| Formula | Space group | System | measured | Theory | Remark | Result |
|---|---|---|---|---|---|---|
| Zr6CN5 | #12 | (010) biaxial strain, ε = +1.5% | - | DFT-PBE | - | mean density of states in a window of roughly ±0.4 eV centred on EF 0.307 states/eV per atom; strain energy per atom 9.384 meV per atom; mean in-plane stress (negative in compression) 7.958 GPa |
| Ca4P2O | #139 | - | - | r²SCAN+D3(BJ) | - | mean atomic volume 21.4 A^3/atom |
| InBN2 | #156 | - | - | DFT (LDA) | - | CBM effective mass 0.19 mₑ |
| CoSb6Te2 | #189 | under an applied pressure of 2 GPa | - | DFT (LDA) | - | mean atomic volume 24.3 A^3/atom |
| ordered Ta0.5Nb0.5N | #187 | - | - | DFT-PBE | - | mean atomic volume 10.9 A^3/atom |
| ZrNbSi2 | #47 | - | - | PET-OMat-S (machine-learned potential) | - | incompressibility 137 GPa |
| B12GeC2 | Cm | -1.2% uniaxial strain along [001] | - | DFT-PBEsol | - | largest Ge–ligand distance in the first coordination shell 2.107 angstrom; mean strain normal to the load axis 0.291 % |
| NaCrV2O7 | #13 | - | - | PBE+U | - | mean atomic volume 12.9 A^3/atom |
| ordered BaZr0.5Ti0.5O3 | #225 | initial space group: Fm-3m | - | r²SCAN+rVV10 | - | computed lowest direct bandgap 2.799 eV |
| Ag6InPb | P4/mmm | - | - | PET-OMAD-S (machine-learned potential) | - | lowest ω_opt(Γ) (< 0 if imaginary) 50.20 cm^-1 |
| SnCSi2O8 | #156 | - | - | DFT-PBE | doubtful: it includes the strain energy of another functional's geometry | ΔEf -1.69 eV per atom |
| AgIn2Bi2 | #107 | - | - | PBE+D3(BJ) | - | mean density of states in a window of roughly ±0.2 eV centred on EF 0.527 states/eV per atom |
| In3Sn | #8 | - | - | BLYP | - | lowest ω_opt(Γ) (< 0 if imaginary) 21.69 cm^-1 |
| lonsdaleite germanium | - | 2H diamond input geometry | - | DFT-r2SCAN | doubtful: it includes the strain energy of another functional's geometry | E − E(P63/mmc) 6.96 meV per atom |
| KPt2S3 | #166 | - | - | DFT-PBEsol | - | lowest ω_opt(Γ) (< 0 if imaginary) 50.21 cm^-1 |
| Fe2GaN3 | Imm2 | +1.2% biaxial strain in the (100) plane | - | DFT-PBE | - | mean density of states in a window of roughly ±0.2 eV centred on EF 0.612 states/eV per atom; strain energy per atom 3.138 meV per atom; mean in-plane stress (negative in compression) 4.021 GPa |
| ordered TiMo0.5W0.5Si4 | #21 | - | - | TPSS | doubtful: it includes the strain energy of another functional's geometry | ΔEf -0.53 eV per atom |
| Pt2RuNiSi4 | #6 | - | - | DFT-PBE | - | magnetic moment per atom 0.03 μB/atom |
| Cr2In | #139 | under +5.4% shear between [100] and [001] | - | DFT (LDA) | - | mean density of states in a window of roughly ±0.2 eV centred on EF 0.941 states/eV per atom; Fermi velocity averaged over the Fermi surface 2.684 10⁵ m/s; strain energy per atom 12.31 meV per atom; shear stress component 5.272 GPa |
| tungsten trioxide | #221 | (001) biaxial strain, ε = -1.5% | - | DFT-PBE | - | lowest ω_opt(Γ) (< 0 if imaginary) -336.4 cm^-1 |
| lead metatantalate | #62 | uniaxially strained by +0.8% along [001] | - | DFT-PBEsol | - | mean atomic volume 13.4 A^3/atom |
| ordered Mg0.5Cd0.25Zn0.25Te | #8 | - | - | DFT-PBE | - | avg. NN distance at the Te site (4 neighbors) 2.797 angstrom |
| ZrSSe | #156 | - | - | optB88-vdW | - | lowest ω_opt(Γ) (< 0 if imaginary) 112.7 cm^-1 |
| NaTiNBr | #160 | - | - | MACE-MPA-0 (machine-learned potential) | - | mean atomic volume 16.7 A^3/atom |
| CuSbBr4 | #10 | under an applied pressure of 2 GPa | - | DFT (LDA) | - | computed lowest direct bandgap 0.957 eV |
| orthorhombic Ni4B3 | - | (010) biaxial strain, ε = -0.8% | unstrained Ni4B3 (Pnma): volume 8.36 Å³/atom (diffraction) | DFT-PBEsol | - | mean atomic volume 8.1 A^3/atom |
| ordered PbS0.5Se0.5 | #123 | - | PbS0.5Se0.5 (alloy, Fm-3m): band gap 0.33 eV (300 K) | rSCAN | - | computed lowest direct bandgap 0.519 eV |
| BePbSeS | Pmm2 | - | - | SevenNet-l3i5 (machine-learned potential) | without LO-TO splitting | highest Γ-point phonon frequency 521 cm^-1 |
| ordered Sc0.5Ga0.25Al0.25N | #123 | - | - | PET-OMAD-S (machine-learned potential) | - | incompressibility 219 GPa |
| ordered GaSe0.25S0.75 | #156 | (0001) biaxial strain, ε = +1.6% | - | PET-MAD-S 1.6+D3(BJ) (machine-learned potential) | - | strain energy per atom 4.911 meV per atom; mean in-plane stress (negative in compression) 2.133 GPa |
| TiPt7Si8 | #6 | - | - | DFT-PBEsol | - | mean density of states in a window of roughly ±0.4 eV centred on EF 0.368 states/eV per atom |
| TiSSe | #164 | - | - | HSEsol | - | computed Eg 0.00 eV |